Simulation summary

We ran HSE06 on Cu3Mo2O10 (space group P21/c) and found that its calculated band gap is 0.90 eV.

We ran r2SCAN+rVV10 on the yttrium gallium tin bromide YGaSnBr6 (space group P4_2nm, No. 102) and found that its calculated band gap is 2.54 eV.

Experiment gives SiAs (C2/m) a band gap of 1.45 eV (powder, diffuse reflectance). We ran r2SCAN+rVV10 on silicon arsenide (space group R-3m, No. 166) and found that its calculated band gap is 0.73 eV.

When TlKPo2 (space group I4/mcm, No. 140) is calculated with r2SCAN+rVV10, the calculated band gap is 0.00 eV.